Calculated properties

r2SCAN meta-GGA gives Mn2Pt5Zn (space group P4/mmm) a mean ε2 of the transitions between bands from 800 to 2500 nm of 27.0, a mean absorption of a small sphere in water from 700 to 1350 nm of 4.6 μm² per μm³ and a mean absorption of a small sphere in water from 400 to 700 nm of 11.1 μm² per μm³.
Boltzmann equation in r2SCAN+U gives ZnNiGeO4 (space group P4_122) a share of the lattice thermal conductivity that is tunnelling between modes at 300 K by the Boltzmann equation in r2SCAN+U of 2.00 % and a mean width of the phonons, as a share of their frequency, at 300 K by the Boltzmann equation in r2SCAN+U of 1.10 %.
a learned potential, harmonic, on a structure that the potential relaxed and DFT didn't predicts that Hf6Al7 (space group R-3m) has a lowest optical phonon at Γ (negative if imaginary) by a learned potential of 83 cm⁻¹, a highest phonon at Γ without the LO shift by a learned potential of 448 cm⁻¹, a lowest phonon among the waves that double the cell (negative if imaginary) by a learned potential of 49 cm⁻¹, a most imaginary phonon (negative, or 0 if there is none) by a learned potential of 0 cm⁻¹, a top of the phonon spectrum by a learned potential of 449 cm⁻¹ and a mean phonon frequency by a learned potential of 200 cm⁻¹.
r2SCAN meta-GGA predicts that the (10-11) surface of ZrFe6Ge6 (space group P6/mmm) has a work function of 4.60 eV.
TASK gives rhombohedral lanthanum gallate (space group R-3c) a computed excess of the least direct gap over the band gap in TASK of 0.16 eV.
r2SCAN meta-GGA predicts that trimanganese carbide (Mn3C) (space group Pnma) has a width of the hyperbolic range of photon energy of 0.00 eV, a chroma C* of 1, a lightness L* of 77.6, a redness a* of -1, a yellowness b* of 1 and a least plasma energy over polarisations of 2.31 eV.
In experiments on Mg2SiO4 (forsterite, Pnma), the density is 3.224 g/cm³ (single crystal, 298 K). r2SCAN meta-GGA gives magnesium orthosilicate (Mg2SiO4) (space group Cmc2_1) a density of 3.85 g/cm³, an energy above competing phases of 208 meV/atom and a cohesive energy of 5.65 eV/atom.
HSE06 hybrid DFT gives BaB2Se6 (space group Cmce) a computed band gap of 2.62 eV.
r2SCAN+rVV10 gives SrLa2Te4 (space group I-42d) a lattice thermal conductivity in its best direction at 300 K by the Boltzmann equation in r2SCAN of 1.35 W/(m K).
r2SCAN meta-GGA predicts that Y7In3N2 (space group Cmmm) has a free path beyond which half of the heat is carried at 300 K by the Boltzmann equation in r2SCAN of 20.3 nm and a share of the heat-carrying phonons' scattering that is by four-phonon collisions at 300 K by the Boltzmann equation in r2SCAN of 10.1 %.
r2SCAN meta-GGA predicts that LiThIr4 (space group F-43m) (remark: the magnetic order is undecided) has a net magnetic moment of 0.09 μB/atom.
r2SCAN+D4 gives Ta4Nb3 (space group R-3m) a computed band gap of 0.00 eV.
When SiO2 (P42/mnm) is measured, the optical gap is 8.75 eV (single crystal, 290 K, optical absorption threshold). HSE06 hybrid DFT gives keatite silica a computed least direct gap of 7.66 eV.
HSE06 hybrid DFT gives KY2CuS4 (space group Cmcm) a computed band gap of 2.00 eV.
Experimentally, Sr2IrO4 (I41/acd) has a volume of 13.89 Å³/atom (diffraction). r2SCAN meta-GGA gives Ruddlesden-Popper distrontium iridium tetroxide a volume of 13.9 Å³/atom.
r2SCAN+rVV10 gives MgIn2F8 (space group C2/m) a volume of 12.1 Å³/atom.
r2SCAN meta-GGA gives Bi2CoFeO6 (space group P4mm) a largest atomic moment of 3.58 μB, a magnetisation of 0.00 T and a lead of parallel spins over the best other order of -198 meV per magnetic atom.
r2SCAN+rVV10, from the elastic constants gives ordered InSb0.75P0.25 (space group P-43m) a longitudinal sound speed of a polycrystal of 3.87 km/s, a shear sound speed of a polycrystal of 2.09 km/s and a Debye temperature from the elastic constants of 217 K.
GGA-PBEsol gives niobium indium carbide MAX phase a phonon-limited resistivity at 300 K of 20.1 μΩ cm.
vdW-DF3-opt2 gives Zn2SiTe4 (space group I-42m) a volume of 30.0 Å³/atom.
G0W0@r2SCAN gives CaIrSn (space group P4/nmm) (start: r²SCAN) a lifetime of electrons at 2 eV by G0W0 of 4.4 fs, an inelastic mean free path of electrons at 2 eV by G0W0 of 2.2 nm, a lifetime of holes at 2 eV by G0W0 of 7.1 fs, an inelastic mean free path of holes at 2 eV by G0W0 of 1.91 nm and an inelastic mean free path of electrons at 5 eV by G0W0 of 0.5 nm.
r2SCAN meta-GGA gives a (221)-oriented surface of Ti6TlBi (space group Pm-3) a work function of 3.73 eV.
Experiment gives Ag2ZnSiS4 (Pc) an optical gap of 3.28 eV. HSE06 hybrid DFT gives wurtz-kesterite Ag2ZnSiS4 a computed least direct gap of 3.10 eV.
r2SCAN+rVV10 predicts that the (100) surface of Cu3HfTe4 (space group P-43m) has a work function of 4.96 eV.